Computed values

[DFT-PBEsol] V2OH2F2 (C2/c), +2.4% shear strain between [010] and [001]: magnetization M = 0.6 μB per atom
[hybrid DFT (HSE06)] Eu-Mg-In compound Eu₄MgIn₃ (No. 166), at the lattice parameters of Ca₄MgIn₃: computed energy gap = 0.0 eV
[AM05] Ni5Sn (Cmmm): computed energy gap = 0.0 eV
[hybrid DFT (HSE06)] ZrFeCo4 (F-43m): computed energy gap = 0.0 eV
[PET-OMat-S (machine-learned potential)] Ag5Al2 (I4/mmm): GH = 19.14 GPa, isotropic Young's modulus in the Voigt–Reuss–Hill (VRH) scheme = 53.65 GPa, single-crystal elastic constant C11 = 95.48 GPa, single-crystal elastic constant C12 = 86.76 GPa, single-crystal elastic constant C13 = 89.05 GPa, single-crystal elastic constant C33 = 93.79 GPa
[PET-OMAD-S (machine-learned potential)] Nb-Mo-Ru compound Nb₃Mo₂Ru (No. 65): volume per atom = 16 Å³ per atom
[MS1] tungsten (W) (No. 223), -1.5% uniaxial deformation along [110]: volume per atom = 16 Å³ per atom; vs experimental value: unstrained W (Pm-3n): volume 16.42 Å³/atom (diffraction)
[DFT (r2SCAN)] Sc2YSe (R3m): crystallographic density Dx = 4.181 g/cm3, mean nearest-neighbour (NN) spacing = 2.884 Å, a-axis lattice constant = 3.663 Å, c-axis lattice parameter = 26.43 Å, avg. NN distance at the Y site (6 neighbors) = 3.455 Å
[M05] zinc lead mercury selenide ZnPbHg₆Se₈ (No. 6): computed minimum direct band gap = 2.090 eV
[DFT (r2SCAN)] Sn₂Ge₂SeTe₃ (No. 8), applied [010]–[001] shear of +4.5%: mean nearest-neighbour (NN) spacing = 2.775 Å, minimum first-shell coordination distance d_min of Sn = 2.816 Å, longest Sn–X distance (X = first-shell neighbor) = 3.410 Å
[r2SCAN+D3(BJ)] VNb₂S₃Se₃ (No. 156): volume per atom = 20 Å³ per atom
[DFT (r2SCAN)] Gd2NiZn3 (Pmm2), +0.75% uniaxial strain along [010]: magnetization M = 2.5 μB per atom
[DFT (LDA)] WRu6Ti5 (Cmmm): DOS within ~0.4 eV of EF = 0.835 states/eV per atom
[WC] In (Pa-3): volume per atom = 26 Å³ per atom; vs experimental value: In (I4/mmm): volume 26.02 Å³/atom (diffraction)
[hybrid DFT (HSE06)] manganese palladium phosphide MnPdP (No. 59), ↑↑↓↓ spin order (remark: doubtful: it includes the strain energy of another functional's geometry): E − E(FM start) = 79.40 meV per Mn atom
[DFT-PBEsol] MgCd₄STe₄ (No. 119): crystallographic density Dx = 5.279 g/cm3, mean nearest-neighbour (NN) spacing = 2.727 Å, a-axis lattice constant = 4.505 Å, c-axis lattice parameter = 31.51 Å, avg. NN distance at the Cd site (4 neighbors) = 2.746 Å
[DFT (r2SCAN)] K3TeO3F3 (R3), +1.5% biaxial strain in the (0001) plane: electron band mass = 0.76 m_0
[DFT (LDA)] MnAlPb (P4/nmm): magnetization M = 0.5 μB per atom
[DFT (LDA)] Cr₂Cu₂SbS₆ (No. 12), 120° spin spiral: DOS within ~0.4 eV of EF = 0.238 states/eV per atom, largest on-site spin moment = 2.517 μB, total energy with respect to the solution started from parallel spins = 136.4 meV per Cr atom
[DFT-PBEsol] Np-Ga compound NpGa₆ (No. 123): magnetization M = 0.0 μB per atom
[HISS] MnB₂GeO₆ (No. 148), alternating spin-up and spin-down (101̄1) planes: largest on-site spin moment = 4.533 μB, energy relative to the FM-initialized state = -0.77 meV per Mn atom
[hybrid DFT (HSE06)] Ni6In (R-3) (remark: doubtful: the cell isn't fully relaxed): DOS within ~0.2 eV of EF = 0.387 states/eV per atom, spin polarisation in the vicinity of the Fermi level = -36.51 %, largest on-site spin moment = 0.960 μB
[PET-OMat-S (machine-learned potential)] tin mercury zinc selenide SnHg₂Zn₂Se₅ (No. 160) (remark: without LO-TO splitting): ω_max(Γ) = 197 cm⁻¹
[WC] SnPbMg₂Se₂Te₂ (No. 156), biaxial ε∥ = -2%, (0001) plane: volume per atom = 30 Å³ per atom